## La5YAu4Cd2 [I4mm]
GGA-PBEsol results
bulk modulus: 67 GPa

## Pd3Ir3GeSi2 [No. 174]
GGA-PBEsol results
bulk modulus: 232 GPa

## KNaTeBr6 [No. 149]
GGA-PBEsol results
bulk modulus: 9 GPa

## Ag3Zn5 [Cmmm]
MACE-MPA-0 (machine-learned potential) results
remark: doubtful: it relaxed to a cell whose proportions differ from the given one's by over 8%
bulk modulus: 76 GPa

## ZrNb3CN3 [No. 38]
PET-OMAD-S (machine-learned potential) results
bulk modulus: 266 GPa

## RbLiO2 [P63/mmc]
SevenNet-0 (machine-learned potential) results
bulk modulus: 58 GPa

## ZrNb2W [P4/mmm]
GGA-PBEsol results
bulk modulus: 166 GPa

## Cd2HgSeTe2 [P3m1]
GGA-PBEsol results
bulk modulus: 44 GPa

## Nb6CuAg3 [No. 38]
PET-OMat-S (machine-learned potential) results
bulk modulus: 143 GPa

## Gd6TeO12 [No. 148]
SevenNet-l3i5 (machine-learned potential) results
bulk modulus: 136 GPa

## InGaAl4As6 [P3m1]
PET-MAD-S 1.6 (machine-learned potential) results
bulk modulus: 66 GPa

## WRuCo2 [No. 119]
PET-OMat-S (machine-learned potential) results
bulk modulus: 244 GPa

## tetragonal LaVO4 [No. 141]
GGA-PBEsol results
bulk modulus: 116 GPa
experimental value: LaVO4 (I41/amd): bulk modulus 93 GPa (nanostructure, high-pressure XRD)

## Li2MgBrCl3 [No. 38]
PET-OMat-S (machine-learned potential) results
bulk modulus: 22 GPa

## RbBaHgSb [F-43m]
PET-MAD-S 1.6+D3(BJ) (machine-learned potential) results
bulk modulus: 25 GPa

## CuSiS3 [No. 51]
rVV10 results
bulk modulus: 31 GPa

## Hf2Mn3Ir [No. 166]
HSE results
remark: not the ground state
bulk modulus: 133 GPa

## AgAuICl [No. 8]
SevenNet-0 (machine-learned potential) results
bulk modulus: 6 GPa

## CoGa [No. 166]
GGA-PBEsol results
bulk modulus: 202 GPa

## BaRh2Ga3 [No. 191]
SevenNet-0 (machine-learned potential) results
bulk modulus: 87 GPa

## NaAg2InCl6 [R3]
GGA-PBEsol results
bulk modulus: 34 GPa

## ZrTaIr6 [P4/mmm]
GGA-PBEsol results
bulk modulus: 325 GPa

## CoCuAl2 [No. 225]
GGA-PBEsol results
bulk modulus: 161 GPa

## Sc2In3GaN6 [No. 12]
GGA-PBEsol results
bulk modulus: 194 GPa

## Ca4AlGa3O10 [No. 42]
GGA-PBEsol results
bulk modulus: 131 GPa

## Hf3S4Se2 [No. 8]
rVV10 results
bulk modulus: 38 GPa

## Sc2In3N5 [No. 44]
GGA-PBEsol results
bulk modulus: 140 GPa

## PtPd6Cu [No. 225]
HSE results
bulk modulus: 183 GPa

## Ge2SeTe [No. 160]
rVV10 results
bulk modulus: 30 GPa
experimental value: Ge2SeTe (alloy, R3m): bulk modulus 43 GPa (synchrotron powder XRD in a diamond anvil cell)

## Ni6Zn2C [Fm-3m]
PET-OMat-S (machine-learned potential) results
bulk modulus: 179 GPa

## VPd7 [I4/mmm]
GGA-PBEsol results
bulk modulus: 211 GPa

## W3MoSi8 [P4/mmm]
GGA-PBEsol results
bulk modulus: 229 GPa